Q: What does r2SCAN give for Pb substituting for Tl in Cs2TlVSe4 [I-42m] (1 in 4)?
A: The lattice constant a is 8.607 Å, the lattice constant c is 7.731 Å, the mean distance from the doped site to its 4 nearest neighbours is 2.907 Å and the change in volume per atom is -0.634 %.

Task: estimate the r2SCAN result for KBi2SbO6 [R3, no. 146].
Answer: lattice constant a 5.966 Å and lattice constant c 15.32 Å

Q: What does r2SCAN give for Co5NiS8 [F-43m, no. 216]?
A: The lattice constant a is 9.284 Å.

Q: What does r2SCAN give for Pb substituting for Al in La6Al2NO [Fm-3m] (1 in 8)?
A: The lattice constant a is 10.14 Å, the mean distance from the doped site to its 12 nearest neighbours is 3.619 Å and the change in volume per atom is 0.262 %.

Task: estimate the r2SCAN result for Bi incorporated on the Si sublattice (site 3 of 3) in pentaniobium trisilicide [Fmmm, no. 69] (substituted fraction x = 1/12).
Answer: lattice constant a 9.383 Å, lattice constant b 9.427 Å, lattice constant c 11.96 Å, mean distance from the doped site to its 9 nearest neighbours 2.757 Å and change in volume per atom 2.628 %

Task: estimate the r2SCAN result for Na incorporated on the Zn sublattice in chalcopyrite zinc tin antimonide (substituted fraction x = 1/8).
Answer: lattice constant a 6.333 Å, lattice constant c 12.83 Å, mean distance from the doped site to its 4 nearest neighbours 2.875 Å and change in volume per atom 1.903 %

Task: estimate the r2SCAN result for Hf incorporated on the Ir sublattice (13-fold site) in Ir3Si [I4/mcm, no. 140] (substituted fraction x = 1/24).
Answer: lattice constant a 5.278 Å, lattice constant c 8.001 Å, mean distance from the doped site to its 13 nearest neighbours 2.781 Å and change in volume per atom 1.575 %

Task: estimate the r2SCAN result for Fe3CoPt4 [P4/mmm, no. 123].
Answer: lattice constant a 2.715 Å, lattice constant c 14.95 Å, density 15.17 g/cm³, mean distance to the nearest neighbour 2.675 Å and shortest distance between two atoms 2.659 Å

Q: What does r2SCAN give for Zr8N2O [C2/m, no. 12]?
A: The lattice constant a is 10.30 Å, the lattice constant b is 7.686 Å and the lattice constant c is 4.878 Å.

Q: What does HSE06 give for Ge incorporated on the O sublattice (site 4 of 5) in indium orthovanadate-I (substituted fraction x = 1/16)?
A: The lattice constant a is 11.07 Å, the lattice constant b is 9.108 Å, the lattice constant c is 7.034 Å, the mean distance from the doped site to its nearest neighbour is 1.878 Å and the change in volume per atom is 3.282 %.

Task: estimate the PBEsol result for MnCr2TeO8 [Cmmm, no. 65] (remark: not the ground state).
Answer: lattice constant a 6.327 Å, lattice constant b 6.386 Å and lattice constant c 5.972 Å

Task: estimate the PBEsol result for Zn incorporated on the Cu sublattice in UAuCu4 [F-43m, no. 216] (with 25% zinc) (remark: not the ground state).
Answer: lattice constant a 7.107 Å, mean distance from the doped site to its 6 nearest neighbours 2.506 Å and change in volume per atom 3.772 %

Q: What does r2SCAN give for Ti3Te5 [P-1]?
A: The lattice constant a is 6.737 Å, the lattice constant b is 7.546 Å and the lattice constant c is 9.317 Å.

Task: estimate the r2SCAN result for Pb incorporated on the Ga sublattice (site 2 of 4) in Ga3PSb2 [Pmm2, no. 25] (substituted fraction x = 1/12).
Answer: lattice constant a 4.258 Å, lattice constant b 12.65 Å, lattice constant c 5.940 Å, mean distance from the doped site to its 4 nearest neighbours 2.803 Å and change in volume per atom 3.753 %

Task: estimate the r2SCAN result for Cu incorporated on the In sublattice (11-fold site) in Pd2In3 [P-3m1, no. 164] (substituted fraction x = 1/18).
Answer: lattice constant a 4.539 Å, lattice constant c 5.523 Å, mean distance from the doped site to its 11 nearest neighbours 2.932 Å and change in volume per atom -1.195 %

Task: estimate the r2SCAN result for Au substituting for Ag in AgInPtO4 [Imma] (1 in 4).
Answer: lattice constant a 6.275 Å, lattice constant b 6.550 Å, lattice constant c 9.214 Å, mean distance from the doped site to its 4 nearest neighbours 2.400 Å and change in volume per atom 0.249 %

Task: estimate the r2SCAN result for Ga incorporated on the Nb sublattice in monoclinic wolframite scandium orthoniobate (substituted fraction x = 1/4).
Answer: lattice constant a 4.801 Å, lattice constant b 5.693 Å, lattice constant c 5.119 Å, mean distance from the doped site to its 6 nearest neighbours 1.984 Å and change in volume per atom -0.227 %

Task: estimate the PBEsol result for F substituting for O (site 4 of 5) in Li2UMo2O10 [P-1] (5% F).
Answer: lattice constant a 5.538 Å, lattice constant b 5.686 Å, lattice constant c 8.218 Å, mean distance from the doped site to its nearest neighbour 1.956 Å and change in volume per atom -1.738 %

Q: What does r2SCAN give for MgCd2Te3 [P3m1]?
A: The lattice constant a is 4.619 Å and the lattice constant c is 22.57 Å.

Q: What does r2SCAN give for Zr incorporated on the Hf sublattice in Hf2MoPt [Fm-3m, no. 225] (with 6.25% zirconium)?
A: The lattice constant a is 6.573 Å, the mean distance from the doped site to its 8 nearest neighbours is 2.856 Å and the change in volume per atom is 0.203 %.

Q: What does r2SCAN give for Ga8P6AsSb [Amm2, no. 38]?
A: The lattice constant a is 7.867 Å, the lattice constant b is 7.872 Å and the lattice constant c is 11.13 Å.

Q: What does r2SCAN give for ordered Mg2.5Zn0.5Ag [Pbam, no. 55]?
A: The lattice constant a is 5.863 Å, the lattice constant b is 11.27 Å and the lattice constant c is 4.557 Å.

Task: estimate the HSE06 result for MnGa2S2Se2 [P1, no. 1].
Answer: lattice constant a 5.620 Å, lattice constant b 5.650 Å and lattice constant c 6.556 Å

Task: estimate the HSE06 result for Zn substituting for Cu in CuAlCl4 [I-4] (12.5% Zn).
Answer: lattice constant a 5.872 Å, lattice constant c 10.01 Å, mean distance from the doped site to its 4 nearest neighbours 2.699 Å and change in volume per atom 3.248 %

Q: What does PBEsol give for tin(II) oxide [P2_12_12_1, no. 19]?
A: The lattice constant a is 4.892 Å, the lattice constant b is 5.440 Å and the lattice constant c is 11.44 Å.

Task: estimate the HSE06+D3 result for LaH2I [R-3m, no. 166].
Answer: lattice constant a 4.087 Å, lattice constant c 34.51 Å, density 5.344 g/cm³, mean distance to the nearest neighbour 2.593 Å and mean spacing of the layers 11.51 Å

Task: estimate the PBEsol result for Fe incorporated on the Cu sublattice in Cu2Cr3SbS8 [R-3m, no. 166] (substituted fraction x = 1/4).
Answer: lattice constant a 6.936 Å, lattice constant c 17.58 Å, mean distance from the doped site to its 4 nearest neighbours 2.252 Å and change in volume per atom 0.936 %

Q: What does r2SCAN give for Si incorporated on the C sublattice (next to 4 Hf, 1 Nb and 1 Ta) in Hf2TaNbC4 [I4/mmm, no. 139] (substituted fraction x = 1/16)?
A: The lattice constant a is 4.599 Å, the lattice constant c is 9.170 Å, the mean distance from the doped site to its 6 nearest neighbours is 2.422 Å and the change in volume per atom is 3.046 %.

Task: estimate the r2SCAN result for Y incorporated on the Sr sublattice in Sr2AuBiO6 [C2/m, no. 12] (substituted fraction x = 1/10).
Answer: lattice constant a 11.38 Å, lattice constant b 5.604 Å, lattice constant c 5.157 Å, mean distance from the doped site to its 5 nearest neighbours 2.361 Å and change in volume per atom -0.085 %

Q: What does r2SCAN give for W substituting for Sc in ScHf4Zn5 [P4/mmm] (1 in 4)?
A: The lattice constant a is 3.266 Å, the lattice constant c is 16.41 Å, the mean distance from the doped site to its 8 nearest neighbours is 2.763 Å and the change in volume per atom is -1.561 %.

Task: estimate the r2SCAN result for S incorporated on the Te sublattice (site 2 of 2) in scandium monotelluride [P6_3/mmc, no. 194] (with 6.25% sulfur).
Answer: lattice constant a 4.098 Å, lattice constant c 13.75 Å, mean distance from the doped site to its 6 nearest neighbours 2.667 Å and change in volume per atom -1.638 %

Q: What does HSE06 give for Ba3Y4O9 [R3, no. 146]?
A: The lattice constant a is 6.077 Å, the lattice constant c is 25.40 Å, the density is 5.589 g/cm³, the mean distance to the nearest neighbour is 2.305 Å and the mean distance from Y to its 6 nearest neighbours is 2.281 Å.
Experiment gives it a = 6.11, c = 25.187 Å (293 K, X-ray and neutron powder diffraction).